First-principles data

At the DFT (PBEsol) level, YV2Ga2 (I4/mmm) (at 20 gigapascals) shows a calculated energy gap of 0.00 eV.
According to r2SCAN meta-GGA, NiAs-type niobium monosulfide has an atomic volume of 15.6 A^3/atom. In experiments on it, the volume is 15.42 Å³/atom (diffraction).
According to r2SCAN meta-GGA, ordered MgSe0.125S0.125Te0.75 (Pm) (under uniaxial strain of -2% in the [010] direction) has a strain energy of 1.647 meV per atom and a uniaxial stress σ (positive in tension) of -0.852 GPa.
At the DFT (PBEsol) level, Mg4GeS5 (I4) shows an atomic volume of 17.9 A^3/atom.
According to r2SCAN meta-GGA, TiIr3 (P63/mmc) has a mean density of states in a window of roughly ±0.2 eV centred on EF of 0.748 states/eV per atom.
At the HSE06 hybrid DFT level, SrPdCu4 (F-43m) shows a mean density of states in a window of roughly ±0.2 eV centred on EF of 0.176 states/eV per atom.
At the HSE06 hybrid DFT level, BaSrScSbO6 (F-43m) (remark: doubtful: it includes the strain energy of another functional's geometry) shows a Ba2ScSbO6–Sr2ScSbO6 mixing energy (Fm-3m endmembers as reference) of 4.664 meV per atom.
According to rigid-ion Morse (force field), Mg3ZnO4 (P3m1) (+1.5% biaxial strain in the (0001) plane) has a strain energy of 3.252 meV per atom and an average of the two in-plane principal stresses (tension taken as positive) of 2.853 GPa.
At the DFT (PBEsol) level, ordered Mg0.25Cd0.25Zn0.5O (Amm2) (remark: doubtful) shows a static dielectric constant of 9.3.
According to r²SCAN+SOC, NbWCN (I41md) has a mean density of states in a window of roughly ±0.2 eV centred on EF of 0.475 states/eV per atom.
At the mBJ level, Ba2HfS2Te2 (I4/mmm) shows a calculated energy gap of 0.80 eV.
At the PET-OMat-S (machine-learned potential) level, Hf2N2Se (Immm) shows a lowest zone-center optical phonon frequency (negative if imaginary) of 37.77 1/cm.
At the HSE06 hybrid DFT level, Hf4SnPN2 (P-6m2) (remark: without LO-TO splitting) shows a highest phonon wavenumber at q = 0 (without LO–TO splitting) of 514 1/cm.
At the DFT (PBEsol) level, ordered HgSe0.4Te0.6 (I-4m2) shows an elastic stiffness constant C44 of 19.42 GPa, a Poisson's ratio (Hill) of 0.363, a longitudinal wave velocity of the polycrystalline aggregate of 2.821 km/s, a transverse acoustic velocity vT in polycrystalline form of 1.306 km/s and an elastic Debye temperature θD of 137.7 K.
According to DFT (PBEsol), Sn6S5Se (C2/m) has an atomic volume of 24.1 A^3/atom.
According to DFT (PBEsol), MgCd5ZnTe7 (R3m) has a bulk modulus B0 of 41 GPa.
According to HLE16, Cd6HfO8 (Fm-3m) has a hole conductivity effective mass (directional harmonic mean) of 1.203 m0.
According to LDA (VWN), WMo2Pt (Ama2) (in the unit cell of TiMo2Pt) has a mean density of states in a window of roughly ±0.2 eV centred on EF of 0.938 states/eV per atom.
According to r2SCAN meta-GGA, Y2BiO2 (I4/mmm) (ε_biax = +2.4% in the (100) plane, all other strains zero) has a calculated energy gap of 0.00 eV. Measurements on unstrained Y2BiO2 (I4/mmm) find a band gap of 0 eV (a metal, no gap).
According to HSE12s, LaY2In (P4/mmm) has a calculated energy gap of 0.00 eV.
According to PET-OMat-S (machine-learned potential), Cs2RhClBr5 (I4mm) has a bulk modulus B0 of 9 GPa.
According to DFT (PBEsol), InAl3N4 (P3m1) (at 16 GPa) has a calculated lowest direct band-gap energy E_dir of 1.515 eV.
According to DFT-LDA, ordered W1.5Mo1.5AlC2 (P3m1) (remark: doubtful: it includes the strain energy of another functional's geometry) has a ΔHf of -0.02 eV/atom.
At the MACE-MPA-0 (machine-learned potential) level, CuGa3P2Se2 (P-4m2) shows an atomic volume of 21.8 A^3/atom.
At the r²SCAN+rVV10 level, LaCuGa (C2/m) shows a mean density of states in a window of roughly ±0.2 eV centred on EF of 0.681 states/eV per atom.
According to r2SCAN meta-GGA, La2CuPtAu2Ge4 (C222) has a volumetric mass density of 10.20 g cm⁻³, an average nearest-neighbor distance of 2.693 angstrom, a unit-cell parameter a of 6.208 angstrom, a b-axis length of 10.35 angstrom, a c-axis lattice parameter of 6.188 angstrom and a mean separation ⟨d⟩ between copper and its 4 closest neighbors of 2.546 angstrom.
At the Stillinger-Weber (force field) level, Hg3S2Te (Imm2) shows a polycrystalline shear modulus in the Voigt-Reuss-Hill approximation of 19.17 GPa, a polycrystalline Young's modulus (Hill) of 51.76 GPa, a Poisson's ratio (Hill) of 0.350, a longitudinal wave velocity of the polycrystalline aggregate of 3.231 km/s, a transverse acoustic velocity vT in polycrystalline form of 1.553 km/s and an elastic Debye temperature θD of 172.0 K.
At the optB88-vdW level, MgHfPd2 (Fm-3m) shows a lowest zone-center optical phonon frequency (negative if imaginary) of 105.8 1/cm.
According to HSE06 hybrid DFT, AlScCu2O2Te2 (P4mm) (remark: without LO-TO splitting) has a highest phonon wavenumber at q = 0 (without LO–TO splitting) of 562 1/cm.
At the B3PW91 level, Ag3Co3SeS5 (Cm) (remark: doubtful: it includes the strain energy of another functional's geometry) shows an AgCoS2–AgCoSe2 mixing energy (R-3m endmembers as reference) of 6.762 meV per atom.
At the PET-OMAD-S (machine-learned potential) level, ordered Mo0.5W0.5SiC2 (P3m1) shows a lowest zone-center optical phonon frequency (negative if imaginary) of 98.88 1/cm.
According to r2SCAN meta-GGA, D022 TaPd3 (I4/mmm) (-1.5% biaxial strain in the (001) plane) has a strain along the (001) plane normal of 1.555 %.